DFT results

- MgLaNiSi2 [I-4m2]: MACE-MPA-0 (machine-learned potential) modulus of rigidity (Hill average) 61.03 GPa, Hill-averaged Young's modulus 151.1 GPa, C11 166.9 GPa, C12 57.74 GPa, C13 64.03 GPa, C33 160.8 GPa
- Cd3Se2Te [P3m1], +3% biaxial strain in the (0001) plane: WC V/N 31.3 Å³ per atom
- LaCoNiB2 [I-4m2]: r²SCAN+rVV10 V/N 13.1 Å³ per atom
- Sn3S2Se4 [P-3m1], +4.5% biaxial strain in the (0001) plane: r²SCAN+rVV10 strain-induced change in total energy 38.86 meV per atom, mean biaxial stress (tension positive) 5.111 GPa
- hexagonal CdSe, -1.5% strain applied along the [11-20] axis: bond-order (force field) V/N 27.5 Å³ per atom; vs lab value: unstrained CdSe (P63mc): volume = 28.05 Å³/atom (diffraction)
- hexagonal CCaFO₃Rb [P-6m2]: SevenNet-0+D3(BJ) (machine-learned potential) lowest optical-branch frequency at the BZ center (negative for an imaginary mode) -33.26 cm^-1
- tetragonal GaIn₂LaSc₂ [I4/mmm]: PBEsol bulk elastic modulus 68 GPa
- monoclinic As₃Cu₂SbSn₂ [C2]: HSE06 theoretical bandgap 0.00 eV
- rhombohedral BrH₂La [R-3m], P = 3 GPa: r²SCAN+D3(BJ)-ATM V/N 17.4 Å³ per atom
- orthorhombic AgCaGa₂Si [Imm2]: PBEsol E_form -0.37 eV atom⁻¹
- trigonal ordered Ga₀.₅Al₀.₅As [P3m1], (0001)-plane biaxial strain: +1%: PBEsol+D3(BJ) theoretical bandgap 0.73 eV
- LaNi3Rh2 [Cmmm]: HSE06 E_form -0.31 eV atom⁻¹
- rhombohedral GeH₆K₂O₆ [R-3]: PBEsol theoretical min. direct gap 4.279 eV
- SrMn2P2 [P-3m1]: PBEsol+DMFT maximum PM-phase persistent d-shell moment 1.970 μ_B, max. instantaneous d moment 2.652 μ_B
- monoclinic Al₂GeN₄Zn [Pm]: PET-MAD-S 1.6+D3(BJ) (machine-learned potential) E_form -1.02 eV atom⁻¹
- tetragonal AlFeLa₂O₆ [I4/m], (001)-plane biaxial strain: +1.5%: PBEsol+DMFT (remark: not the ground state) maximum PM-phase persistent d-shell moment 4.682 μ_B, max. instantaneous d moment 4.711 μ_B
- Ti3NbMoAl [I4/mmm]: PET-MAD-S 1.6 (machine-learned potential) (remark: without LO-TO splitting) highest phonon wavenumber at q = 0 (without LO–TO splitting) 312 cm^-1
- Y2CoAl3 [Cm]: N12 theoretical bandgap 0.00 eV
- rhombohedral C₃NTa₆ [R3]: PBEsol N(E) within ~0.2 eV of EF 0.465 states/eV per atom, modulus of rigidity (Hill average) 140.7 GPa, Hill-averaged Young's modulus 365.7 GPa, C11 501.6 GPa, C12 179.4 GPa, C13 227.0 GPa
- cubic Br₃Ca₃P [Pm-3m]: HSE06 theoretical min. direct gap 2.498 eV
- Lu [P63/mmc]: rev-vdW-DF2 theoretical bandgap 0.00 eV; vs lab value: band gap = 0 eV (a metal, no gap)
- ZrSnO4 [C2/c]: r2SCAN structural energy difference relative to the I-4m2 form -18.00 meV per atom
- tetragonal Au₂CuTi [P4mm]: PBEsol V/N 15.4 Å³ per atom
- monoclinic Mo₃S₂SeTe₃ [Cm]: r²SCAN+D3(BJ) V/N 22.1 Å³ per atom
- monoclinic Ge₂O₇Y₂ [C2/m]: HSE06 (remark: doubtful: two programs disagree under PBEsol) lowest optical-branch frequency at the BZ center (negative for an imaginary mode) 61.35 cm^-1
- trigonal CdGa₂O₆Si [P-3m1]: M06-HF theoretical bandgap 9.77 eV
- LaScNi2Sn2 [P-3m1], at 3 GPa: rev-vdW-DF2 N(E) within ~0.2 eV of EF 0.480 states/eV per atom
- hexagonal AlAu₂Hf [P6₃/mmc]: r²SCAN+SOC theoretical bandgap 0.00 eV
- Lu2AsO2 [I4/mmm]: PBEsol bulk elastic modulus 86 GPa
- NaLiCa2SbP [Pm]: HSEsol bulk elastic modulus 36 GPa
- 3R-S₂Ta, (0001)-plane biaxial strain: +1%: HSEsol N(E) within ~0.2 eV of EF 0.632 states/eV per atom, average electron speed at the Fermi level 3.241 10⁵ m/s
- NaCrTiS4 [Cm]: LDA theoretical bandgap 0.17 eV